Simulation summary

tetragonal Ba$_3$CoN$_2$O in #123 by DFT (PBEsol) → lowest optical-branch frequency at the BZ center (negative for an imaginary mode) 45.81 cm⁻¹
GeBi2S2Te2 in R3m by rVV10 → lowest optical-branch frequency at the BZ center (negative for an imaginary mode) 31.17 cm⁻¹
monoclinic Rb$_2$Li$_2$ThO$_4$ in #12, (010) in-plane biaxial strain of +0.75% by DFT (PBEsol) → lowest optical-branch frequency at the BZ center (negative for an imaginary mode) 39.58 cm⁻¹, mean high-frequency relative permittivity 3.467, n$_∞$ (orientational average) 1.862
tetragonal Mn$_2$P in #129, with the lattice vectors of Mn$_2$As by DFT (PBEsol) → lowest optical-branch frequency at the BZ center (negative for an imaginary mode) 36.48 cm⁻¹
famatinite Cu3SbS4 in I-42m by r2SCAN meta-GGA → lowest optical-branch frequency at the BZ center (negative for an imaginary mode) 73.15 cm⁻¹, lattice thermal conductivity at room temperature, averaged over x, y and z 6.273 W/(m·K), basal-plane (⊥ c) lattice thermal conductivity at room temperature 6.536 W/(m·K), isotropic average of the lattice thermal conductivity tensor at room temperature in the absence of isotopic disorder 6.315 W/(m·K) [expt.: thermal conductivity = 3.96 W/(m K) (polycrystal, 300 K), thermal conductivity = 2.7 W/(m K) (300 K)]
hexagonal AuCd$_5$ in #189 by vdW-DF-C09 → lowest optical-branch frequency at the BZ center (negative for an imaginary mode) 69.79 cm⁻¹
orthorhombic ordered HgSe$_{0.75}$S$_{0.25}$ in #38, at 2 GPa by Stillinger-Weber (force field) → lowest optical-branch frequency at the BZ center (negative for an imaginary mode) 11.50 cm⁻¹
Mo5RhAl2 in P-4m2 by DFT (PBEsol) → lowest optical-branch frequency at the BZ center (negative for an imaginary mode) 124.1 cm⁻¹, ab-plane electron-phonon resistivity at room temperature 39.18 μΩ cm, phonon-induced electrical resistivity in the c direction at room temperature 44.53 μΩ cm, electron-phonon coupling constant λ 0.619, electronic mean free path ℓ at room temperature 3.392 nm
ScZrCdZn in P4mm by MACE-MPA-0 (machine-learned potential) → lowest optical-branch frequency at the BZ center (negative for an imaginary mode) 101.0 cm⁻¹
monoclinic BClBrI in #11, at 3 GPa by r²SCAN+D3(BJ) → lowest optical-branch frequency at the BZ center (negative for an imaginary mode) 40.12 cm⁻¹
PbVO2H in P4/mmm, on the lattice of BaVO2H by SevenNet-l3i5 (machine-learned potential) → lowest optical-branch frequency at the BZ center (negative for an imaginary mode) -476.3 cm⁻¹
orthorhombic ZnGeO$_3$ in #38, +1.6% uniaxial deformation along [010] by r2SCAN meta-GGA → lowest optical-branch frequency at the BZ center (negative for an imaginary mode) 72.58 cm⁻¹, mean high-frequency relative permittivity 3.123, n$_∞$ (orientational average) 1.767